DFT results

According to r²SCAN+rVV10, PrRbS$_{2}$ (R$\bar{3}$m) has a volume of 29.6 Å³/atom. In the lab, it shows a volume of 29.44 Å³/atom (293 K, diffraction).
According to r²SCAN, for the best-conducting or the mean polarisation, In$_{3}$Hg$_{2}$ (R$\bar{3}$m) has an energy of the lowest plasmon for the best-conducting or the mean polarisation of 9.87 eV.
At the HSE level, CuSiB$_{6}$ (Pbca) (spin polarisation off) shows a computed band gap of 1.83 eV.
At the r²SCAN+rVV10 level, Al$_{9}$O$_{14}$NF$_{2}$ (P1) shows a bulk modulus of 82 GPa.
At the r²SCAN level, SnGeTe2 (R3m) shows a density of 6.08 g/cm³, an energy above competing phases of 35 meV/atom and a cohesive energy of 3.05 eV/atom.
At the r²SCAN+U level, calcium metavanadate (CaV$_{2}$O$_{6}$) (C2/c) shows a volume of 16.0 Å³/atom.
According to r²SCAN, Th$_{3}$CrLu$_{2}$O$_{12}$ (Cm) has a net moment of 0.00 μB/atom.
At the Boltzmann equation in the hybrid HSE06, with Si's mass set to 9 level, BeSiN2 (P-4m2) (temperature: 300, mass of: Si, mass: 9.0) shows a share of the lattice thermal conductivity that is tunnelling between modes at 300 K by the Boltzmann equation in HSE06, with one element's mass changed of 0.01 %, a share of the heat-carrying phonons' scattering that is by four-phonon collisions at 300 K by the Boltzmann equation in HSE06, with one element's mass changed of 4.3 %, a free path beyond which half of the heat is carried at 300 K by the Boltzmann equation in HSE06, with one element's mass changed of 176.8 nm, a lattice thermal conductivity along a at 300 K by the Boltzmann equation in HSE06, with one element's mass changed of 523.07 W/(m K), a lattice thermal conductivity along b at 300 K by the Boltzmann equation in HSE06, with one element's mass changed of 523.07 W/(m K) and a lattice thermal conductivity along c at 300 K by the Boltzmann equation in HSE06, with one element's mass changed of 353.98 W/(m K).
According to r²SCAN, Zn$_{2}$V$_{3}$N (P4$_{1}$32) has a spin polarisation of the current, negative for the minority spin of 0.00 %, a lowest plasma frequency of any direction of 1.44 eV, a highest plasma frequency of any direction of 1.44 eV, a resistivity times mean free path of 45.2 10⁻¹⁶ Ω m², a resistivity times mean free path, along the best axis of 45.2 10⁻¹⁶ Ω m² and a resistivity times mean free path, along the worst axis of 45.2 10⁻¹⁶ Ω m².
According to r²SCAN+U, with HSE06's ε∞, Zr11VO24 (P1) has a static permittivity of 19.7.
According to r²SCAN, Ga$_{4}$Si$_{3}$P$_{3}$N$_{13}$ (P$\bar{4}$3n) has a volume of 11.2 Å³/atom.
According to a learned potential, on a structure that the potential relaxed and DFT didn't, GaNbTi$_{2}$H (P4/mmm) has a volume by a learned potential, on a structure that it relaxed and DFT didn't of 13.46 Å³ per atom, a formation energy by a learned potential, on a structure that it relaxed and DFT didn't of -0.360 eV per atom and an energy above rivals by a learned potential, on a structure that it relaxed and DFT didn't of 47 meV per atom.
According to r²SCAN, with independent particles, ScWMoB6 (R3m) has a film's extinction coefficient k at 193 nm of 1.89, a film's refractive index n at 193 nm of 2.11 and a thickness for an optical density of 3 at 193 nm of 55 nm.
At the Meep, on r²SCAN with the gap of HSE06 level, germanium monoxide (GeO) (R3) shows a wire-grid extinction ratio at 248 nm of 33.6 dB and a wire-grid transmittance at 248 nm of 45 %.
According to r²SCAN, GaZn$_{3}$MgAsSe$_{4}$ (R3m) has a density of 4.83 g/cm³, an energy above competing phases of 23 meV/atom and a cohesive energy of 3.07 eV/atom.
At the r²SCAN level, hexagonal BaTiO3 (P63/mmc) shows a bulk modulus of 156 GPa. In the lab, BaTiO3 (P4mm) shows a bulk modulus of 174 GPa.